ZnMgSi<sub>2</sub>O<sub>6</sub> (R3, No. 146)
functional: SevenNet-0 (machine-learned potential)
C<sub>44</sub>: 54.46 GPa
Voigt-Reuss-Hill Poisson ratio ν<sub>VRH</sub>: 0.289
longitudinal wave velocity of the polycrystalline aggregate: 8.221 km/s
speed of sound (shear waves, polycrystal): 4.478 km/s
Debye temperature from elastic constants: 709.9 K

Al<sub>2</sub>GaSb<sub>3</sub> (I-4m2, No. 119)
functional: PET-OMat-S (machine-learned potential)
C<sub>44</sub>: 36.61 GPa

Co<sub>7</sub>Mo<sub>3</sub>Ti<sub>3</sub> (R3m, No. 160)
functional: EAM (force field)
C<sub>44</sub>: 48.69 GPa

BiLiO<sub>2</sub> (R-3m, No. 166)
functional: GGA-PBEsol
C<sub>44</sub>: 21.28 GPa

wurtzite mercury telluride (P6<sub>3</sub>mc, No. 186), optimized starting from the Cmc2_1 phase
functional: MACE-MPA-0 (machine-learned potential)
C<sub>44</sub>: 11.32 GPa
energy relative to wurtzite: 0.00 meV atom⁻¹
Voigt-Reuss-Hill Poisson ratio ν<sub>VRH</sub>: 0.333
longitudinal wave velocity of the polycrystalline aggregate: 2.678 km/s
speed of sound (shear waves, polycrystal): 1.340 km/s
Debye temperature from elastic constants: 134.2 K
experiment: HgTe (F-43m): Poisson's ratio 0.344 (isotropic average of measured elastic constants), longitudinal speed of sound 2.76 km/s (298 K); HgTe (zinc blende, F-43m): Debye temperature 142 K (from elastic constants)

RhCuSbAs (P3m1)
functional: PET-OMat-S (machine-learned potential)
C<sub>44</sub>: 12.87 GPa
Voigt-Reuss-Hill Poisson ratio ν<sub>VRH</sub>: 0.415
longitudinal wave velocity of the polycrystalline aggregate: 3.906 km/s
speed of sound (shear waves, polycrystal): 1.487 km/s
Debye temperature from elastic constants: 190.8 K

ordered Si<sub>0.75</sub>Sn<sub>0.25</sub> (P-4m2, No. 115)
functional: MACE-MPA-0 (machine-learned potential)
C<sub>44</sub>: 37.12 GPa
Voigt-Reuss-Hill Poisson ratio ν<sub>VRH</sub>: 0.312
empirical-model Hv: 4.807 GPa
longitudinal wave velocity of the polycrystalline aggregate: 5.760 km/s
speed of sound (shear waves, polycrystal): 3.010 km/s
Debye temperature from elastic constants: 347.7 K

Ni<sub>2</sub>VHf (P4/mmm, No. 123)
functional: SevenNet-l3i5 (machine-learned potential)
C<sub>44</sub>: 34.81 GPa
Voigt-Reuss-Hill Poisson ratio ν<sub>VRH</sub>: 0.433
longitudinal wave velocity of the polycrystalline aggregate: 4.626 km/s
speed of sound (shear waves, polycrystal): 1.590 km/s
Debye temperature from elastic constants: 222.5 K

SnRbF<sub>3</sub> (Pm-3m, No. 221)
functional: GGA-PBE
C<sub>44</sub>: 9.54 GPa
Voigt-Reuss-Hill Poisson ratio ν<sub>VRH</sub>: 0.332
longitudinal wave velocity of the polycrystalline aggregate: 3.941 km/s
speed of sound (shear waves, polycrystal): 1.975 km/s
Debye temperature from elastic constants: 236.1 K

V<sub>6</sub>CN<sub>2</sub> (P312, No. 149)
functional: SevenNet-0 (machine-learned potential)
C<sub>44</sub>: 89.34 GPa
Voigt-Reuss-Hill Poisson ratio ν<sub>VRH</sub>: 0.358
longitudinal wave velocity of the polycrystalline aggregate: 7.431 km/s
speed of sound (shear waves, polycrystal): 3.492 km/s
Debye temperature from elastic constants: 532.3 K

ordered Sn<sub>0.4</sub>Si<sub>0.6</sub>C (R3m, No. 160)
functional: MACE-MPA-0 (machine-learned potential)
C<sub>44</sub>: 85.23 GPa

LaLuO<sub>3</sub> (lanthanum lutetium oxide) (P3m1, No. 156)
functional: r2SCAN meta-GGA
C<sub>44</sub>: 68.36 GPa